Within HSE06+rVV10 on r²SCAN+rVV10 geometries, free-standing pristine monolayer 1H-MoS2, at 2% biaxial tension is found to have a highest filled level relative to the vacuum of -6.33 eV and a lowest empty level relative to the vacuum of -4.63 eV.
Experiment gives NiAl (Pm-3m) a work function of 4.8 eV (single crystal, (110) face). Within rev-vdW-DF2, the (210) surface of NiAl (space group Pm-3m) (outer planes as cut: Al/Ni/Al/Ni at depths of 0.0/0.6/1.3/1.9 Å) (remark: not checked against measurements) is found to have a work function of 4.47 eV.
Within rev-vdW-DF2, the reaction cyclo[C(CH2CH3)(SiCl)CHCHCHCH]* → (EtCp)* + SiCl* on Ni/Si-terminated NiSi(010) (axes b < a < c) (remark: this method missed its lab check) is found to have an activation barrier from the adsorbed reactant of 0.72 eV.
Within ωB97X-D3(BJ), gaseous MoO2Cl2(SMe2)⁺ (doublet, rearranged, cation of: dichloro(dimethyl sulfide)dioxomolybdenum) is found to have a lowest Hirshfeld spin population on one O atom of -0.02, a highest Hirshfeld spin population on one O atom of 0.04, a lowest Hirshfeld spin population on one Cl atom of 0.04 and a highest Hirshfeld spin population on one Cl atom of 0.11.
Within DLPNO-CCSD(T)/CBS//B3LYP-D4 plus ωB97M-V/SMD solvation, the aqueous cleavage of the B-O bond of [B(OH)3-OSiH3]⁻ (a cluster model of borosilicate glass) by acid hydrolysis with H3O⁺ (3 additional explicit water molecules, 1 M etchant, dissociative pathway) (remark: this method missed its lab check) is found to have a Gibbs energy of the reactant complex relative to the separated reactants (25 °C) of -21.8 kJ/mol, a Gibbs energy of the first transition state relative to the separated reactants (B-O breaks, 25 °C) of 2.7 kJ/mol, a Gibbs energy of the intermediate relative to the separated reactants (with the bond broken and nothing in its place, 25 °C) of -39.1 kJ/mol, a Gibbs energy of the second transition state relative to the separated reactants (B-O forms, 25 °C) of -3.8 kJ/mol and a Gibbs energy of the product complex relative to the separated reactants (25 °C) of -7.2 kJ/mol.
Within r²SCAN+rVV10, RuCp2 adsorbed on fluorinated rutile TiO2(110), with 5.2 terminal F and 5.2 bridging F per nm² (coverage 0.87 per nm², intact) (remark: the gap nearly closes, so it's sensitive to the cell and method; the surface is metastable, as it has a lower form) is found to have a shortest nonbonded distance from adsorbate H to surface Ti of 3.48 Å and a largest change in Ru-C bond length on adsorption of 0.010 Å.
Within r²SCAN+rVV10, the ligand transfer O* + NbCl5 → O-NbCl4* + Cl*, which hands Cl to a top Zn atom (originally bonded to 3 O) on clean wurtzite ZnO(10-10) surface (A = 1.34 nm² per surface cell) (remark: not checked against measurements) is found to have an adsorption energy before reaction (negative if bound) of -3.91 eV, a reaction energy (from the separated reactants to the product) of -4.06 eV and a reaction energy (from the separated reactants to the product, at the best site found) of -4.13 eV.
a shorted capacitor of wurtzite Al0.67Sc0.33N (0001) between Pt(111) electrodes (8 cation planes thick, ordered alloy with zigzag chains of the rarer cation, at -1% biaxial strain, fcc Pt strained to fit the film, abrupt single-domain model) was studied in RPBE on r²SCAN+rVV10 geometries (remark: the same calculation in HSE06 missed its lab check), where its electron barrier (interface that the polarization points away from) equals 1.78 eV, its electron barrier (interface that the polarization points toward) equals 2.11 eV, its hole barrier (interface that the polarization points away from) equals 1.33 eV and its hole barrier (interface that the polarization points toward) equals 1.00 eV.
The reaction Ru(tmm)(CO)3 → C7H5O3Ru* + H* (by C-H scission; Ru(tmm)(CO)3 = tricarbonyl(trimethylenemethane)ruthenium) at a full inhibitor layer of methanesulfonic acid (bound by MeSO3H → CH3SO3* + ½ H2; 5.7 per nm²), less one molecule per cell, on bare Ru(0001) (1.57 nm² cell, gas at 10 Pa) was studied in transition-state theory on r²SCAN+rVV10 (remark: not checked against measurements; the inhibitors move aside, over an unknown barrier; with estimated vibrations), where its log10 of the prefactor of the reaction from the adsorbed state in s⁻¹ (250 °C) equals 12.5 and its log10 of the rate constant of the reaction from the adsorbed state in s⁻¹ (250 °C) equals -10.1.
amorphous InGaZnO<sub>4</sub> bearing 6.9 OH per nm², with adsorbed NF<sub>3</sub> (coverage 0.86 per nm², reacted: split into NOF (with O from the surface, unbound), F (on Ga and Zn) and F (on Ga), 2 F-N bonds opened) was studied in HSE06-D3//r²SCAN+rVV10 (remark: not checked against measurements; one small patch, and a learned potential made the glass; the surface is metastable, as it has a lower form; other products may be lower), where its reactive adsorption energy from the gas (negative if exothermic) equals -4.27 eV.
gaseous IF5 (name: iodine pentafluoride) was studied in ωB97M-V//ωB97X-D3(BJ) (remark: not checked against measurements; unsure, as CCSD(T) disagrees), where its adiabatic electron affinity equals 2.52 eV.
1,3-CHD_ads → cyclo[CH<sub>2</sub>CHCHCHCHCH]_ads + H_ads on the (110) facet of Mo (chd: 1,3-cyclohexadiene) was studied in harmonic transition-state theory on optB88-vdW//rev-vdW-DF2 (remark: the same calculation in rev-vdW-DF2 missed its lab check on barriers), where its log10 of the forward rate constant in s⁻¹ (200 °C) equals 11.3, its log10 of the forward rate constant in s⁻¹ (300 °C) equals 11.7, its log10 of the forward rate constant in s⁻¹ (400 °C) equals 11.9, its log10 of the backward rate constant in s⁻¹ (300 °C, per site at unit coverages) equals 5.5 and its log10 of the reaction probability per collision from the gas (300 °C) equals 0.0.
The reaction MoO2Cl2 → MoOCl2* + O* at a full inhibitor layer of pyridine (bound by pyridine → C5H4N* + ½ H2; 4.7 per nm²) on clean W(110) surface (slab cell with a surface area of 1.48 nm²) was studied in r²SCAN+rVV10 (remark: the inhibitors move aside, over an unknown barrier), where its Bader charge of the reacting Mo atom at the transition state equals 1.69 e and its Bader charge of the reacting O atom at the transition state equals -1.16 e.
Within transition-state theory on optB88-vdW//r²SCAN+rVV10, the reaction [C5H8O2]H* + RuO4 → [C5H8O2]ORuO2(OH)* at a full inhibitor layer of pivalic acid (bound by tBuCOOH → C5H9O2* + ½ H2; 3.9 per nm²) on TiN(100) (clean surface) (lateral cell area 1.78 nm², under 10 Pa of gas) (remark: not checked against measurements; an unconfirmed saddle; each molecule is taken to wait as the bound ion; its electronic state is in doubt; the adsorbed precursor is ionized, so this holds only at about one per cell; the reference layer relaxed to a lower form; with estimated vibrations) is found to have a log10 of the rate constant of the reaction from the adsorbed state in s⁻¹ (250 °C) of -3.3.
Within PBE0-D4//rev-vdW-DF2, solid Zr(C9H16NO2)2(NEt2)2 (C9H16NO2 has SMILES COCCCN=C(C)C=C(C)[O-]) (crystalline molecular solid, C2/c symmetry, primitive-cell Z = 2) (remark: the same calculation in rev-vdW-DF2 missed its lab check on differences between like compounds) is found to have a static sublimation energy (no vibrations) of 129.7 kJ/mol, a sublimation enthalpy at 298 K (estimated as the static energy minus 2RT) of 124.7 kJ/mol and a D4 dispersion part of the static sublimation energy of 157.3 kJ/mol.
the aqueous half-reaction [Ge(OH)4] + 2 H⁺ + 2 e⁻ ⇌ [Ge(OH)2(H2O)] + H2O was studied in ωB97M-V/SMD//B3LYP-D4 with no outer waters (remark: this method missed its lab check; the method's mean absolute error on like measurements is 0.49 V), where its standard reduction potential vs SHE equals -0.28 V.
Within PBE0-D3(BJ), the gas-phase reaction Rh(thd)3 + H2 → RhH(thd)2 + Hthd (thd: 2,2,6,6-tetramethyl-3,5-heptanedionato) (remark: not checked against measurements) is found to have a reaction enthalpy at 298 K of 66.7 kJ/mol and a reaction entropy at 298 K and 1 bar of 105 J/(mol K).
Within ωB97X-D3(BJ), gaseous MoCp2Br2⁺ (doublet, cation of: dibromobis(cyclopentadienyl)molybdenum) is found to have a shortest Mo-C distance (center to ligand) of 2.314 Å, a longest Mo-C distance (center to ligand) of 2.365 Å, a Mo-Br distance (center to ligand) of 2.498 Å, a Br-Mo-Br angle of 88 degrees, a Br-Mo-Cp angle of 106 degrees and a Cp-Mo-Cp angle of 135 degrees.
Within r²SCAN+rVV10, MoO2Cl2 adsorbed on a full inhibitor layer of butanethiol (bound by BuSH → C4H9S* + ½ H2; 5.4 per nm²) on clean Pt(111) surface (slab cell with a surface area of 1.67 nm²) (remark: not checked against measurements) is found to have a molecular adsorption energy (negative if bound) of -0.59 eV.
Within RPBE on r²SCAN+rVV10 geometries, lone niobium adatom on suspended monolayer 1H-MoS<sub>2</sub> with one Mo and three of its coordinating S atoms missing, cut from the upper surface (remark: not checked against measurements; a trap on the path costs more to leave; from below, a trap on the path costs more to leave; leaving the opening costs more) is found to have a barrier to pass through the sheet from where it lands (from above) of 1.43 eV and a barrier to pass through the sheet from where it lands (from below) of 0.06 eV.
Within ωB97M-V/SMD//B3LYP-D4 with 12 explicit outer waters, [CeF3(H2O)3](aq) (doublet state, octahedral geometry) is found to have a total intrinsic atomic orbital charge on the outer waters of 0.14 e.
a substrate-free HfO<sub>2</sub> film with a thickness of 8 cation layers, cut parallel to the (011) plane of the polar Pca21 crystal (polar axis c, with 1 × (O²⁻ added on the positive face and O²⁻ taken off on the negative face) per 37 Å² cell) was studied in r²SCAN on r²SCAN+rVV10 geometries (remark: not checked against measurements; includes the effect of the field from its faces' net charge; it may have no barrier to the lower form; only metastable), where its excess energy per surface area (mean of both faces, relative to the crystal) equals 1.908 J/m² and its energy relative to the bulk monoclinic (P21/c) phase equals 614.7 meV per cation.
The reaction Ru(tmm)(CO)3 → C7H5O3Ru* + H* (by C-H scission, and then H2O leaves to the gas; Ru(tmm)(CO)3 = tricarbonyl(trimethylenemethane)ruthenium) at a full inhibitor layer of acetylacetone (enol) (bound by Hacac + OH* → C5H7O2* + H2O; 2.8 per nm²), less one molecule per cell, on wurtzite CoO(0001) with 5.7 bridging OH per nm² (a model of cobalt's native oxide) (1.40 nm² cell, gas at 10 Pa) was studied in transition-state theory on HSE06-D3(BJ)//r²SCAN+rVV10 (remark: not checked against measurements; an unconfirmed saddle; other bonds change too; with estimated vibrations), where its log10 of the net rate per site in s⁻¹, ignoring competing reactions (150 °C) equals -6.3, its log10 of the net rate per site in s⁻¹, ignoring competing reactions (250 °C) equals -4.5 and its log10 of the net rate per site in s⁻¹, ignoring competing reactions (350 °C) equals -3.3.
Within optB88-vdW//r²SCAN+rVV10, the reaction HfCp(NMe2)3 → C11H22HfN3* + H* (by C-H scission; HfCp(NMe2)3 = (cyclopentadienyl)tris(dimethylamido)hafnium) at a full inhibitor layer of benzotriazole (bound by benzotriazole → C6H4N3* + ½ H2; 4.7 per nm²), less one molecule per cell, on clean Cu(111) surface (slab cell with a surface area of 1.48 nm²) (remark: not checked against measurements; a product has no bond to the surface, and might desorb; the inhibitors move aside, over an unknown barrier) is found to have a reaction energy (from the separated reactants to the adsorbed products) of -0.40 eV.